DFT results

| crystal | symmetry | system | functional | remark | result | measured |
|---|---|---|---|---|---|---|
| AlB3N4 | P-4m2 | +3% uniaxial strain along [110], other dimensions held | WC | - | calculated band-gap energy 3.05 eV | - |
| orthorhombic CCa₃SeSi₂ | Cmmm | - | HSE | doubtful: the cell and its end members may not have kept one structure | mixing energy relative to Ca₃SeC₃ and Ca₃SeSi₃ in the Cmmm structure 25.73 meV/atom | - |
| zinc-blende SiGe | F-43m | +2.4% biaxial strain in the (110) plane, other dimensions held | GFN1-xTB (tight binding) | - | lowest Γ-point phonon frequency excluding acoustic modes (imaginary reported as negative) 294.5 1/cm | - |
| B4 MgO | - | - | GGA-PBEsol | - | cell volume per atom 11.8 Å³ per atom | MgO (Fm-3m): volume 9.34 Å³/atom (diffraction) |
| tetragonal AlCo₂Ni | P4/mmm | pressurized to 12 GPa | r²SCAN | - | length of lattice vector a 3.373 angstrom; c 3.741 angstrom; density 7.940 g/cm3; ⟨dNN⟩ 2.385 angstrom; smallest first-neighbour distance of nickel 2.385 angstrom; largest Ni–ligand distance in the first coordination shell 2.519 angstrom | - |
| monoclinic Au₂BaLaSn₂ | C2/m | - | optB86b-vdW | - | electronic density of states near the Fermi level (within about 0.4 eV) 0.431 states/eV per atom | - |
| LiAgCdSiSe3Te | P1 | - | HSE | - | highest Γ-point phonon frequency of the simulation cell 423.0 1/cm; mixing energy relative to Ag₂CdSiSe₃Te and Li₂CdSiSe₃Te in the Cm structure -2.720 meV/atom | - |
| K2CuIrH6 | P-3m1 | - | PBEsol0+SOC | - | cell volume per atom 13.6 Å³ per atom | - |
| rhombohedral CdHgSTe | R3m | - | GGA-PBEsol | - | cell volume per atom 29.4 Å³ per atom | - |
| orthorhombic In₂Ni₃Pd₃Sn₄ | Imm2 | - | GGA-PBEsol | - | electronic density of states near the Fermi level (within about 0.4 eV) 0.405 states/eV per atom; Voigt–Reuss–Hill shear modulus 46.10 GPa; Hill Young's modulus EH 122.9 GPa; highest Γ-point phonon frequency of the simulation cell 243.1 1/cm; mixing energy relative to Ni₃InSn₂ and Pd₃InSn₂ in the P6/mmm structure 24.94 meV/atom; ν_VRH 0.333 | - |
| hexagonal AlAu₂Zr | P6₃/mmc | - | HSE | - | cell volume per atom 18.4 Å³ per atom | - |
| Sn2Pb3Si3 | Cmm2 | +1% biaxial strain in the (001) plane | r²SCAN | - | lowest Γ-point phonon frequency excluding acoustic modes (imaginary reported as negative) 18.58 1/cm | - |